We ran PET-MAD-S 1.6 (machine-learned potential) on YScInN3 in P3m1 and found that its volume is 12.8 Å³ per atom.
When Ba3SrCo4O12 in Pm (FM ordering) is calculated with PBE, the net magnetic moment is 0.20 μB per atom.
We ran PBEsol on Ta3W3N4 in P4mm and found that its density of states within about 0.2 eV of the Fermi level is 0.290 states/eV per atom.
When MgZnO2 in Pmn21 (+3% uniaxial deformation along [010], cell otherwise fixed) is calculated with PBE+D3(BJ), the mean electron effective mass is 0.28 electron masses.
When Zr2SeTe3 in P3m1 (+2.4% uniaxial strain along [1-100], other dimensions held) is calculated with LDA, the calculated band gap is 0.00 eV.
We ran r2SCAN+D3(BJ) on Hg2AsI in R3m (remark: doubtful: it includes the strain energy of another functional's geometry) and found that its formation energy is -0.16 eV per atom.
We ran PBEsol on SnWO5 in Pm (remark: doubtful) and found that its mean electron effective mass is 0.45 electron masses.
When an ultrathin sheet of PbCl2 (uniaxially strained by -0.5% along a shortest lattice vector) is calculated with HSE06, the electron affinity is 3.87 eV.
When MgSiNi3 in Pm-3m is calculated with vdW-DF2, the density of states within about 0.2 eV of the Fermi level is 0.630 states/eV per atom.
We ran optB88-vdW on Zr3Se4Te2 in P3m1 and found that its density of states within about 0.2 eV of the Fermi level is 0.164 states/eV per atom.
Measurements on LaTe (Fm-3m) find a bulk modulus of 60.6 GPa. When rock salt LaTe in Fm-3m is calculated with PBEsol, the bulk modulus is 62 GPa.
When cubic CsGeI3 is calculated with PBEsol, the formation energy is -1.01 eV per atom.
When VWCO in P3m1 is calculated with PBEsol, the volume is 11.3 Å³ per atom.
When NaLi2Bi3S6 in C2/m (under biaxial strain of +1.5% in the (010) plane) is calculated with PBE, the mean electron effective mass is 0.26 electron masses.
When Ge5SnN8 in Pm (under biaxial strain of +0.5% in the (100) plane) is calculated with PET-OMat-S (machine-learned potential), the volume is 13.5 Å³ per atom.
In the lab, unstrained Li2ZrO3 (C2/c) shows a smallest direct gap of 5.5 eV (powder, UV-vis diffuse reflectance). We ran RPBE on m-Li2ZrO3 (under biaxial strain of +1% in the (001) plane) and found that its calculated smallest direct gap is 3.894 eV.
We ran RPBE on Nb3CrN4 in Imm2 (-0.5% biaxial strain in the (010) plane) and found that its density of states at the Fermi level is 0.360 states/eV per atom.
When HFeSe2 in Pnnm (+1.5% biaxial strain in the (100) plane) is calculated with MACE-MPA-0 (machine-learned potential), the energy relative to the unstrained cell is 2.482 meV/atom and the mean in-plane stress, positive in tension is 1.769 GPa.
When a sheet of SnSe2 (+6% biaxial strain in its plane) is calculated with optB88-vdW (remark: doubtful), the hole mass (harmonic mean over directions) is 1.788 m_e.
We ran MACE-MPA-0 (machine-learned potential) on CsCl-type SiRu in Pm-3m and found that its longitudinal speed of sound in a polycrystal is 7.414 km/s, its transverse speed of sound in a polycrystal is 3.744 km/s and its elastic Debye temperature is 536.9 K.
Experimentally, unstrained TiO2 (P42/mnm) has a volume of 10.41 Å³/atom (diffraction). When TiO2 in Pnma (under biaxial strain of +1.5% in the (001) plane) is calculated with PBE, the volume is 17.1 Å³ per atom.
We ran GFN1-xTB (tight binding) on Ti3CN2 in Immm (under biaxial strain of +1.2% in the (010) plane) and found that its volume is 9.6 Å³ per atom.
When CdHgSe2 in P-4m2 (under biaxial strain of +1% in the (001) plane) is calculated with PET-OMAD-S (machine-learned potential), the volume is 28.6 Å³ per atom.
We ran rigid-ion Morse (force field) on MgZn3O4 in R3m (uniaxial strain ε = +3% along [1-100]) and found that its energy relative to the unstrained cell is 3.380 meV/atom and its uniaxial stress, positive in tension is 3.240 GPa.